wurtzite gallium nitride
functional: HSE06
calculated minimum direct energy gap: 2.977 eV
experiment: band gap 3.42 eV (wurtzite, 300 K)

bismuth triiodide (BiI$_{3}$), two-dimensional crystal
functional: HSE06@PBE
calculated minimum direct energy gap: 3.516 eV

GeSi$_{3}$O$_{8}$ (Cmmm, no. 65), biaxially strained by +2.4% in the (001) plane, cell otherwise fixed
functional: PBEsol
calculated minimum direct energy gap: 3.357 eV

ZrWO$_{5}$ (I4mm, no. 107)
functional: PBE
calculated minimum direct energy gap: 1.460 eV

PbMgS$_{2}$ (I4/mcm, no. 140)
functional: revPBE
calculated minimum direct energy gap: 0.167 eV

Ga$_{3}$AlO$_{6}$ (Cm, no. 8)
functional: PBEsol+D3(BJ)
calculated minimum direct energy gap: 2.714 eV
experiment: Al0.5Ga1.5O3 (alloy, monoclinic beta, C2/m): band gap 5.15 eV (film, XPS energy loss onset)

tantalum pentoxide (Ta$_{2}$O$_{5}$) (Pmm2, no. 25)
functional: HSE06@PBE
calculated minimum direct energy gap: 4.466 eV
experiment: Ta2O5 (Amm2): band gap 4.0 eV (powder, diffuse reflectance)

CsRbBiTlCl6 (F-43m)
functional: rev-vdW-DF2
calculated minimum direct energy gap: 1.872 eV

novgorodovaite (CaCH$_{2}$O$_{3}$Cl), ε$_{biax}$ = -1% in the (001) plane
functional: HSE06@PBE
calculated minimum direct energy gap: 5.252 eV

CdZn$_{2}$S$_{2}$Se (P3m1, no. 156), fixed MgZn$_{2}$S$_{2}$Se cell
functional: HSE06@PBE
calculated minimum direct energy gap: 2.475 eV

Cd4S3Se (Cm), -3% biaxial strain in the (001) plane
functional: PBE+D3(BJ)
calculated minimum direct energy gap: 0.819 eV

molybdenum ditelluride (MoTe$_{2}$), two-dimensional crystal, under an in-plane biaxial strain of -1%
functional: HSE06
calculated minimum direct energy gap: 1.651 eV